## cubic K2SnCl6 in Fm-3m
r2SCAN+rVV10 results
mean atomic volume: 26.8 Å³/atom
measured: volume = 27.45 Å³/atom (diffraction)

## Ni3Pd2Sb6 in P3m1
DFT-r2SCAN results
mean atomic volume: 19.8 Å³/atom

## CsErS2 in R-3m
r2SCAN+rVV10 results
mean atomic volume: 27.9 Å³/atom

## ZnGaAlSe4 in I-4
r2SCAN+rVV10 results
mean atomic volume: 23.7 Å³/atom